Simulation summary

crystal, symmetry, case, functional, remark, result, lab value
V6MnRu, P4/mmm, -, SevenNet-0 (machine-learned potential), -, volume 13 Å³ per atom, -
Al8C2S7O, #8, biaxially strained by +0.75% in the (010) plane, DFT-HSE06, -, volume 19 Å³ per atom, -
MgTi2B6, P6/mmm, -, AM05, doubtful: it includes the strain energy of another functional's geometry, formation energy -0.7 eV per atom, -
MgZnHg4Te6, #8, -, PET-OMat-S+D3(BJ) (machine-learned potential), -, volume 33 Å³ per atom, -
SnSi3O8, #10, -, SCAN, -, theoretical smallest direct gap 3.828 eV, -
β-hafnium, -, -, DFT-PBEsol, -, volume 21 Å³ per atom, Hf (P63/mmc): volume 22.35 Å³/atom (diffraction)
C10H8N3O6V, #5, -, r2SCAN+D3(BJ)-ATM, -, formation energy -0.6 eV per atom, -
Zn7BeSe7Te, #156, -, DFT-HSE06, -, theoretical band gap 1.4 eV, -